Simulation summary

[r2SCAN meta-GGA] Ce3PtZrO9 (Fmmm, No. 69): V/N = 12.9 Å³/atom
[HSE06 hybrid DFT] CaGeO3 perovskite (Pnma): V/N = 10.3 Å³/atom [observed: volume 10.32 Å³/atom (diffraction)]
[r2SCAN+rVV10] MnClF (Pmmn, No. 59): V/N = 18.6 Å³/atom
[r2SCAN meta-GGA] MgTiMoO6 (P312, No. 149): V/N = 10.9 Å³/atom
[HSE06 hybrid DFT] cubic copper nitride: V/N = 13.9 Å³/atom [observed: volume 13.87 Å³/atom (diffraction)]
[r2SCAN meta-GGA] NaZn2AlO4 (Pmn2_1, No. 31): V/N = 11.9 Å³/atom
[r2SCAN meta-GGA] Pt12CuAu5 (P31m, No. 157): V/N = 15.7 Å³/atom
[r2SCAN meta-GGA] NaLaTi2O6 (Pmc21): V/N = 11.6 Å³/atom
[r2SCAN+rVV10] CsGe4BSe10 (I-4, No. 82): V/N = 34.8 Å³/atom
[r2SCANh] CuZn7Al7GeP8S8 (Cm, No. 8): V/N = 19.8 Å³/atom
[r2SCAN meta-GGA] Ta2O5 (I4/m): V/N = 16.1 Å³/atom [observed: Ta2O5 (Pmmm): volume 12.73 Å³/atom (diffraction)]
[r2SCAN+D4] AsPSe3 (P2_1/c, No. 14): V/N = 27.2 Å³/atom
[r2SCAN meta-GGA] Bi25GaO40 (P23), no spin: V/N = 16.3 Å³/atom
[r2SCAN meta-GGA] Sc2Mg3Si3 (P6_3/mcm, No. 193): V/N = 19.8 Å³/atom
[r2SCAN meta-GGA] Nb2TcB2 (P4/mbm): V/N = 11.9 Å³/atom
[HSE06 hybrid DFT] Bi2MgS4 (C2/m, No. 12): V/N = 24.7 Å³/atom